Computed values

Calculations on SrWO3 [Pm-3m] with r2SCAN yield a formation energy of -2.57 eV/atom. With r2SCAN, we obtain for Cs2FeF5 [P4/mmm] a volume of 21.8 Å³/atom. Calculations on ScCuO2 [P-421m] with HSE06 yield a lowest optical phonon at the zone centre (negative if imaginary) of 37.04 cm⁻¹. With MACE-MPA-0 (machine-learned potential), we obtain for Rb2K2OBr2 [I4/mmm] a lowest optical phonon at the zone centre (negative if imaginary) of 42.85 cm⁻¹. With PBEsol, we obtain for c-Zr3N4 [I-43d] (+1% biaxial strain in the (110) plane, other dimensions held) an energy relative to the unstrained cell of 3.710 meV/atom and a mean in-plane stress, positive in tension of 5.307 GPa. Measurements on ScAlO3 (perovskite, Pnma) find a shear modulus of 140 GPa (isotropic aggregate value). With PBEsol, we obtain for ScAlO3 [R-3] a shear modulus (Hill average) of 100.3 GPa, a Young's modulus (Hill average) of 259.3 GPa, an elastic constant C11 of 367.1 GPa, an elastic constant C12 of 171.2 GPa and an elastic constant C13 of 121.5 GPa. With MACE-MPA-0 (machine-learned potential), we obtain for SrNiIn3 [Fmm2] a volume of 25.3 Å³/atom. With r2SCAN, we obtain for BaGaGeF [P4/nmm] a density of states within about 0.2 eV of the Fermi level of 0.096 states/eV per atom. With PBEsol, we obtain for RbKCd2As2 [P-3m1] (with the lattice vectors of RbKCd2P2) a lowest optical phonon at the zone centre (negative if imaginary) of 38.14 cm⁻¹. Calculations on SrAl2O4 [Ama2] with PBEsol (remark: doubtful) yield a hole mass (harmonic mean over directions) of 1.969 m_e. With r2SCAN, we obtain for Ga2SeTeS [Cc] a volume of 26.4 Å³/atom. With PBEsol, we obtain for K3HCl2 [P-3m1] (-1.5% [11-20] uniaxial strain) a lowest optical phonon at the zone centre (negative if imaginary) of 66.07 cm⁻¹, a mean electronic relative permittivity of 2.517 and a long-wavelength refractive index (mean over directions) of 1.587. With EAM (force field), we obtain for Ni4Ag [C2/m] a volume of 12.4 Å³/atom. Calculations on NdIrSi3 [I4mm] (on the lattice of NdCoSi3) with PBEsol yield a lowest optical phonon at the zone centre (negative if imaginary) of 120.3 cm⁻¹. Calculations on NaTaF6 [P4_2/mcm] with SevenNet-0 (machine-learned potential) yield an elastic constant C11 of 45.73 GPa, an elastic constant C12 of 15.33 GPa, an elastic constant C13 of 13.78 GPa, an elastic constant C33 of 39.25 GPa and an elastic constant C44 of -0.56 GPa. With r2SCAN+D4, we obtain for Ba5AsP7 [Cm] a hole mass (harmonic mean over directions) of 0.810 m_e. Calculations on La6SbAs3Se2 [C2] with HSE06 yield a formation energy of -1.94 eV/atom. When TiIr (P4/mmm) is measured, the volume is 14.74 Å³/atom (diffraction). Calculations on TiIr [Pnma] with vdW-DF-cx yield a volume of 14.9 Å³/atom. Calculations on Mg2Pb3S5 [R-3m] (+1% [1-100] uniaxial strain) with r2SCAN yield a theoretical band gap of 0.57 eV. With HSE06, we obtain for Sr6Te2S3Se [C2] a theoretical band gap of 2.75 eV. Calculations on AgNaSn2I6 [R3] with WC yield a hole mass (harmonic mean over directions) of 0.532 m_e, a shear modulus (Hill average) of 4.34 GPa, a Young's modulus (Hill average) of 12.27 GPa, an elastic constant C11 of 26.14 GPa and an elastic constant C12 of 19.23 GPa. With r2SCAN, we obtain for In2Ga2AsSb3 [Pmm2] (-2% equibiaxial strain in (100)) a volume of 29.6 Å³/atom. With HSE06, we obtain for AgCuSn4 [P4/mmm] a density of states within about 0.2 eV of the Fermi level of 0.388 states/eV per atom. With r2SCAN, we obtain for KAuICl [Cm] a volume of 44.8 Å³/atom.